Simulation summary

Within r2SCAN meta-GGA, Be4TeO7 (F-43m) is found to have a volume of 9.1 Å³/atom. When it is measured, the volume is 9.06 Å³/atom (diffraction).
AlVO4 (Cmcm) was studied in r2SCAN meta-GGA, where its volume equals 10.8 Å³/atom.
ε-Zn(OH)2 was studied in r2SCAN meta-GGA, where its volume equals 10.5 Å³/atom. Measurements on Zn(OH)2 (P212121) find a volume of 10.72 Å³/atom (298 K, diffraction).
Within r2SCAN+rVV10, cubic Na3SbSe4 is found to have a volume of 25.6 Å³/atom. Measurements on it find a volume of 26.38 Å³/atom (diffraction).
Sr4Zr3O10 (I4/mmm) was studied in r2SCAN meta-GGA, where its volume equals 14.8 Å³/atom.
Within r2SCAN+rVV10, Tm2MgSe4 spinel is found to have a volume of 26.8 Å³/atom.
Within r2SCAN+rVV10, NbSbF10 (P-1) is found to have a volume of 14.2 Å³/atom. In the lab, NbSbF10 (P-1) shows a volume of 15.69 Å³/atom (diffraction).
Ba2Sc2O5 (Ima2) was studied in r2SCAN meta-GGA, where its volume equals 16.3 Å³/atom.